Calculated properties

At the M06-SX level, monoclinic Ag₂CdGeSe₂Te₂ [C2, monoclinic] (-0.5% [010] uniaxial strain) shows a computed smallest direct gap of 0.857 eV.

At the DFT (PBEsol) level, Mg3La3Sc3CdIn2 [Imm2] shows an energy of formation of -0.26 eV/atom.

At the HSE06 hybrid DFT level, tetragonal Li₂LaInO₄ [I-42m, tetragonal] shows a mean electron mass of 0.51 m_e.

According to HSE06+D3(BJ), 1T-VS₂ ([11-20], [0001] shear strain component = +1.12%) (remark: without LO-TO splitting) has a top optical phonon of 443 cm-1. In the lab, unstrained VS2 (P-3m1) shows a highest zone-centre phonon of 390 cm⁻¹ (powder, 5 K, far-infrared absorption in a CsI pellet).

At the DFT (PBEsol) level, monoclinic ordered Ga₀.₄Al₀.₆As [Cm, monoclinic] (-0.8% [100] uniaxial strain) shows a volume of 22.7 Å³/atom.

According to r2SCAN meta-GGA, trigonal BaSrSeSO₈ [P3m1, trigonal] ((10-10) plane strained biaxially by -1%) (remark: without LO-TO splitting) has a top optical phonon of 1162 cm-1.

At the PET-MAD-S 1.6 (machine-learned potential) level, orthorhombic MoNb₂TaC₄ [Pmmm, orthorhombic] shows a lowest optical phonon at the zone centre (negative if imaginary) of -135.9 cm⁻¹.

At the PET-OMat-S (machine-learned potential) level, 10H-SiC [P3m1] (+1% biaxial strain in the (10-10) plane) shows an energy relative to the unstrained cell of 3.426 meV/atom and a mean in-plane stress, positive in tension of 5.128 GPa.

According to DFT (PBEsol), Sr2ZnAs2 [P3m1] has an energy of formation of -0.83 eV/atom.

According to DFT-LDA, VCuAl2 [P4/mmm] has a volume of 13.0 Å³/atom.

At the SevenNet-l3i5+D3(BJ) (machine-learned potential) level, chalcopyrite MgSiAs₂ ((001) plane strained biaxially by +1.5%) (remark: without LO-TO splitting) shows a top optical phonon of 375 cm-1.

At the HSE12s level, cubic SrCaAgBi [F-43m, cubic] shows a computed band gap of 0.21 eV.

According to MGGAC, orthorhombic ordered Sc₀.₂₅In₀.₅Al₀.₂₅N [Amm2, orthorhombic] has a mean electron mass of 0.22 m_e.

According to DFT (PBEsol), tetragonal BaMgIn₃ [I-4m2, tetragonal] ((001) plane strained biaxially by -1%) (remark: without LO-TO splitting) has a top optical phonon of 201 cm-1.

At the EAM (force field) level, trigonal CoAuCu [P3m1, trigonal] ((11-20) plane strained biaxially by +3%) shows a volume of 14.0 Å³/atom.

At the r2SCAN-L level, B2 RuAl [Pm-3m] (-1.5% uniaxial strain along [111]) shows a volume of 13.3 Å³/atom. In experiments on unstrained RuAl (Pm-3m), the volume is 13.39 Å³/atom (diffraction).

At the DFT-LDA level, rhombohedral Cs₃Rb₂CuSb₂ [R-3m, rhombohedral] ([0001], [11-20] shear strain component = +3%) shows a computed smallest direct gap of 1.008 eV.

At the DFT (PBEsol) level, tetragonal TiSi [P4/mmm, tetragonal] shows an energy of formation of -0.05 eV/atom. Experiment gives TiSi (Pnma) a formation enthalpy of -143 kJ/mol (mass spectrometry).

According to MACE-MPA-0 (machine-learned potential), orthorhombic MnFeCo₂Ni₈ [Fmm2, orthorhombic] has a shear modulus (Hill average) of 98.21 GPa, a Young's modulus (Hill average) of 252.1 GPa, a highest zone-centre vibration of the computed cell of 281.0 cm⁻¹, an energy of mixing from FeCoNi4 and MnCoNi4 in the Pmm2 structure of -1.921 meV/atom, a Poisson's ratio (Hill average) of 0.283 and a longitudinal speed of sound in a polycrystal of 6.130 km/s.

According to SevenNet-0 (machine-learned potential), trigonal Tb₂O₂S [P-3m1, trigonal] (remark: without LO-TO splitting) has a top optical phonon of 445 cm-1.

According to r2SCAN+D3(BJ), monoclinic ZnAsS₃ [C2/m, monoclinic] ((001) plane strained biaxially by +0.5%) has a computed smallest direct gap of 1.979 eV.

At the HSE06 hybrid DFT level, tetragonal ordered GaP₀.₇₅Sb₀.₂₅ [I-42m, tetragonal] shows a lattice constant a of 5.633 Å, a lattice constant c of 11.23 Å, a density of 4.599 g/cm³, a mean distance to the nearest neighbour of 2.404 Å and a mean distance from P to its 4 nearest neighbours of 2.390 Å.

According to HSE06 hybrid DFT, tetragonal Ga₂Se₃ [I4₁md, tetragonal] has a computed band gap of 2.78 eV. When Ga2Se3 (phase not stated) is measured, the band gap is 1.9 eV.

According to DFT (PBEsol), orthorhombic ordered Rb₀.₅K₀.₅AuSe₀.₅S₀.₅ [Amm2, orthorhombic] ((001) plane strained biaxially by +0.5%) has a lowest optical phonon at the zone centre (negative if imaginary) of 21.46 cm⁻¹, a mean electronic relative permittivity of 4.822 and a long-wavelength refractive index (mean over directions) of 2.196.

At the PET-MAD-S 1.6 (machine-learned potential) level, tetragonal Cs₂PoBrCl₅ [I4mm, tetragonal] shows a volume of 34.0 Å³/atom.

According to HISS, VRh [P2/m] has a lowest optical phonon at the zone centre (negative if imaginary) of 129.6 cm⁻¹.

According to PET-OMat-S+D3(BJ) (machine-learned potential), triclinic AuGaTe₂ [P1, triclinic] ((001) plane strained biaxially by -0.5%) (remark: without LO-TO splitting) has a top optical phonon of 236 cm-1.

At the HSE06 hybrid DFT level, SnGeO4 [P21/c] shows a highest zone-centre vibration of the computed cell of 737.9 cm⁻¹ and an energy of mixing from SnO2 and GeO2 in the Pa-3 structure of -1.357 meV/atom.

At the MACE-MPA-0 (machine-learned potential) level, trigonal LaIrCoO₆ [P312, trigonal] shows a volume of 13.1 Å³/atom.

According to r2SCAN meta-GGA, post-perovskite MgGeO₃ has a volume of 9.1 Å³/atom. Experimentally, MgGeO3 (C2/c) has a volume of 10.88 Å³/atom (293 K, diffraction).

At the HSE06 hybrid DFT level, Y4HfRu [P4/mmm] shows an energy of formation of -0.14 eV/atom.

According to HSE06 hybrid DFT, cubic BNbO₄ [F-43m, cubic] has a computed band gap of 6.21 eV.